Task: estimate the GW (G0W0 from r2SCAN) result for NaLi$_3$HfS$_4$ [#215].
Answer: calculated band gap 5.62 eV

Q: What does DFT (r2SCAN) give for B4P2AsSb [P-4m2] (-1.5% uniaxial strain along [001])?
A: The energy relative to the unstrained cell is 2.647 meV/atom and the uniaxial stress, positive in tension is -4.034 GPa.

Q: What does SOGGA give for GaAlAs$_2$ [#166]?
A: The calculated band gap is 0.00 eV.

Q: What does BEEF-vdW give for BeH$_2$ [#122] (-3.6% axial strain along [100] at fixed cross-section)?
A: The energy relative to the unstrained cell is 2.296 meV/atom and the uniaxial stress, positive in tension is -2.047 GPa.

Task: estimate the PET-OMat-S (machine-learned potential) result for WRh$_6$Sn [#123].
Answer: bulk modulus 220 GPa

Q: What does r2SCAN+D3(BJ) give for MgNbI$_4$ [#166]?
A: The density is 5.467 g/cm³, the mean distance to the nearest neighbour is 2.872 Å, the lattice constant a is 3.945 Å, the lattice constant c is 42.24 Å and the mean distance from the Nb site to its 6 nearest neighbours is 2.880 Å.

Q: What does r2SCAN-L give for L12 Ti$_3$Al [#221]?
A: The volume is 16.4 Å³/atom.
In the lab, Ti3Al (P63/mmc) shows a volume of 16.72 Å³/atom (300 K, diffraction).

Task: estimate the PET-OMat-S (machine-learned potential) result for SnSi$_4$ [#12].
Answer: volume 23.0 Å³/atom

Task: estimate the hybrid DFT (HSE06) result for SnCSi [#164].
Answer: calculated band gap 0.00 eV

Q: What does hybrid DFT (HSE06) give for WMo2VC4 [Pmm2]?
A: The calculated band gap is 0.00 eV.

Task: estimate the PET-MAD-S 1.6 (machine-learned potential) result for CuMgAs [#186] (remark: without LO-TO splitting).
Answer: highest zone-center phonon 320 cm-1

Task: estimate the WC result for NbAgCo$_3$Ni [#160].
Answer: magnetic moment 0.45 μB/atom